Computed values

Task: estimate the DFT-PBEsol result for CoPdPt6Ge4 (Pm).
Answer: heat of formation -0.34 eV per atom

Task: estimate the DFT (r2SCAN) result for orthorhombic Sc2TaNbO8 (Pnc2) (+1.2% biaxial strain in the (001) plane).
Answer: direction-averaged hole mass mh (harmonic mean) 2.125 m_e, strain energy 3.461 meV/atom and average in-plane stress (tensile positive) 4.260 GPa

Q: What does DFT (r2SCAN) give for trigonal BaCa2ZnSnSiO8 (P3)?
A: The conduction-band effective mass is 0.47 m_e.

Task: estimate the DFT (r2SCAN) result for CaScMn2Ge2 (P-3m1) (spins parallel).
Answer: cell volume per atom 19.6 Å³/atom

Q: What does GW (G0W0 from PBEsol) give for monoclinic AgSO3 (P21/m)?
A: The theoretical Eg is 2.51 eV.

Q: What does vdW-DF2 give for cubic V12Cr2SiGe (Fm-3)?
A: The heat of formation is -0.11 eV per atom.

Task: estimate the TASK result for orthorhombic TaNb2W5 (Fmmm).
Answer: theoretical Eg 0.00 eV

Task: estimate the SCAN+rVV10 result for monoclinic Zr2Ti2C3 (C2/m) (remark: doubtful: it includes the strain energy of another functional's geometry).
Answer: heat of formation -0.97 eV per atom

Q: What does PET-OMAD-S (machine-learned potential) give for triclinic PtNb2S6 (P1) (remark: doubtful: it includes the strain energy of another functional's geometry)?
A: The heat of formation is -0.82 eV per atom.

Task: estimate the DFT (r2SCAN) result for 21H-SiC (P3m1) (+1.5% biaxial strain in the (0001) plane).
Answer: strain energy 8.726 meV/atom and average in-plane stress (tensile positive) 8.758 GPa

Q: What does GFN1-xTB (tight binding) give for SC16 GaAs (Pa-3) (+2% uniaxial strain along [110])?
A: The cell volume per atom is 22.3 Å³/atom.
Measurements on unstrained GaAs (F-43m) find a volume of 22.59 Å³/atom (diffraction).

Q: What does M06-2X give for monoclinic GaAl7P2As6 (Pm)?
A: The theoretical Eg is 4.17 eV.

Task: estimate the DFT (r2SCAN) result for triclinic ordered ZnAs0.75P1.25 (P1).
Answer: theoretical Eg 1.50 eV

Q: What does PET-OMat-S (machine-learned potential) give for Co2NiAl3 (P4/mmm)?
A: The cell volume per atom is 11.8 Å³/atom.

Task: estimate the DFT-PBEsol result for cubic Co2GaGe (Fm-3m).
Answer: DOS near EF (about ±0.2 eV) 0.416 states/eV per atom, average vF 4.548 10⁵ m/s, spin polarization near the Fermi level 26.34 %, G_VRH 59.51 GPa, isotropic Young's modulus in the Voigt–Reuss–Hill (VRH) scheme 161.7 GPa and elastic constant C11 269.9 GPa

Q: What does DFT-PBEsol give for tetragonal Fe4IrGa5 (P4/mmm) (on the lattice of Fe4IrAl5)?
A: The mean nearest-neighbour (NN) spacing is 2.477 Å and the average Ga-site bond length (first coordination sphere) is 2.638 Å.

Task: estimate the PET-MAD-S 1.6 (machine-learned potential) result for trigonal Sr2CN2Cl2 (P-3m1).
Answer: cell volume per atom 23.4 Å³/atom
In the lab, Sr2CN2Cl2 (C2/m) shows a volume of 20.98 Å³/atom (diffraction).

Q: What does SevenNet-l3i5 (machine-learned potential) give for MgGeTeO6 (P312)?
A: The heat of formation is -1.62 eV per atom.

Task: estimate the HSEsol result for monoclinic Fe5Co2Ni5 (C2/m) (+1.12% shear strain between [010] and [001]).
Answer: theoretical Eg 0.00 eV

Task: estimate the DFT (r2SCAN) result for monoclinic Nb2NiSb (P21/m).
Answer: ⟨d⟩ from the Sb site to its 2 NNs 2.454 Å

Task: estimate the DFT (LDA) result for cubic LiNbIrAl (P-43m) (remark: doubtful: it includes the strain energy of another functional's geometry).
Answer: energy relative to the F-43m ordering 312.0 meV/atom

Task: estimate the evGW@r²SCAN result for orthorhombic Pb2ZrSnO6 (Pmm2) (+2% biaxial strain in the (001) plane).
Answer: theoretical Eg 3.63 eV

Q: What does DFT-PBEsol give for tetragonal NaCuPS4 (I-4) (on the lattice of AgCuPS4)?
A: The mean nearest-neighbour (NN) spacing is 2.151 Å and the ⟨d⟩ from the Na site to its 4 NNs is 2.613 Å.

Q: What does DFT (LDA) give for KB6 (Pm-3m)?
A: The heat of formation is -0.02 eV per atom.